RuCuAl6 (space group P2/m) | r²SCAN+rVV10 | electronic DOS in a window of about ±0.4 eV centered on the Fermi energy 0.394 states/eV per atom
calcium platinum hydride CaPtH4 (space group Immm, no. 71), (100) surface plane, 7.7 Å thick film | LDA (remark: doubtful: it includes the strain energy of another functional's geometry) | E_surf 0.69 J/m^2
magnesium rhodium aluminum germanide Mg2RhAl4Ge2 (space group C2/m, no. 12) | r²SCAN | electronic DOS in a window of about ±0.4 eV centered on the Fermi energy 0.191 states/eV per atom
Mg2Zn6S7Se (space group P3m1, no. 156), Cl_{S} center (site 4 of 7), 1 of 21 replaced | MACE-MPA-0+D3(BJ) (machine-learned potential) | substitution energy 0.15 eV
Pd-Au-In compound Pd4AuIn (space group C2/m, no. 12), (010) surface plane, 7.8 Å thick film | HSE06 | calculated band gap 0.00 eV
Ba-Sr-Ca compound Ba2Sr3Ca4 (space group C2/m, no. 12), Ba_{i}[0] center, 36-site supercell | HSE06 | electronic DOS in a window of about ±0.4 eV centered on the Fermi energy 1.075 states/eV per atom
HgTl (space group Pm-3m), (110) surface, 8.0 Å film | HSE03+SOC | electronic DOS in a window of about ±0.2 eV centered on the Fermi energy 0.527 states/eV per atom
Ir3PtGa4 (space group P4/mmm), neutral Ga-on-Pt antisite, 32-atom cell, from the pure elements | PBEsol | formation energy 1.88 eV
silver oxide Ag3O (space group P-31m, no. 162) | r²SCAN | atomic volume 15.2 Å³/atom [measured: volume 15.16 Å³/atom (diffraction)]
Zr-V-Pt compound Zr2V3Pt (space group P63/mmc, no. 194), (10-10) surface plane, 4.4 Å thick film | WC | electronic DOS in a window of about ±0.2 eV centered on the Fermi energy 1.635 states/eV per atom
Cu-Al-In compound Cu9Al2In (space group Immm, no. 71) | r²SCAN | atomic volume 12.7 Å³/atom
Hf-Zr-Ga compound HfZrGa6 (space group P4/mmm, no. 123), Al_{Ga} center (next to 8 Ga and 4 Hf), 1 of 24 replaced | PET-OMat-S (machine-learned potential) | substitution energy -0.03 eV
Mg-Sc-Ni compound MgScNi4 (space group F-43m, no. 216), Co_{Ni} center, 1 of 16 replaced | HSE06 | electronic DOS in a window of about ±0.4 eV centered on the Fermi energy 0.364 states/eV per atom | spin polarisation in the vicinity of the Fermi level -16.39 % | M_tot per cell 5.243 μB | largest single-site spin moment (m_max) 1.877 μB
L12 PtNi3(111), 8.3 Å thick film | r²SCAN (remark: doubtful) | magnetic moment per atom 0.74 μB per atom
nickel molybdate (NiMoO4) (space group Cmcm, no. 63), (110) surface plane, 14.1 Å thick film | r²SCAN+rVV10 (remark: doubtful: the run may have ended in a false, metastable or unconverged electronic or spin state) | magnetic moment per atom 0.44 μB per atom
lead tin mercury sulfide Pb2Sn2HgS5 (space group Cm, no. 8), Cl_{S} center (site 5 of 5), 1 of 15 replaced | r²SCAN+rVV10 | substitution energy -0.21 eV
LaRh2Si2N (space group I4/mmm, no. 139) | r²SCAN+rVV10 | electronic DOS in a window of about ±0.4 eV centered on the Fermi energy 0.370 states/eV per atom
Hf-Zr-Ru compound Hf3ZrRu4 (space group Pmmm, no. 47), V_{Hf}[0] center (site 1 of 2), 32-site supercell | r²SCAN | average displacement of first-nearest-neighbor atoms away from the defect site 0.065 Å | largest atomic shift in the host crystal 0.137 Å
Ba-Sr-Mg compound Ba3SrMg8 (space group P3m1, no. 156), Ca_{Ba} center (next to 3 Ba, 12 Mg and 1 Sr), 1 of 9 replaced | HSE06 | electronic DOS in a window of about ±0.4 eV centered on the Fermi energy 0.664 states/eV per atom
calcium aluminum silicide Ca2Al3Si4 (space group P21, no. 4), Mg_{Ca} center (site 1 of 2), 1 of 8 replaced | PBEsol | substitution energy 1.35 eV
Y-Zn-Ga compound Y3Zn2Ga, (110) film, ≈8 Å thick, Ga → In substitution at the outermost Ga sites | PBEsol | vacuum work function 3.77 eV
MgSc4PdCu2 (space group R-3m), (11-20) surface, 9.3 Å film | PBEsol | E_surf 1.27 J/m^2
CoPd3Ni4 (space group I4/mmm) | PBEsol+SOC | magnetic moment per atom 0.70 μB per atom
copper(III) oxide (Cu2O3) (space group Fdd2, no. 43), (010) surface plane, 8.9 Å thick film | LDA+U | calculated minimum vertical band gap 0.341 eV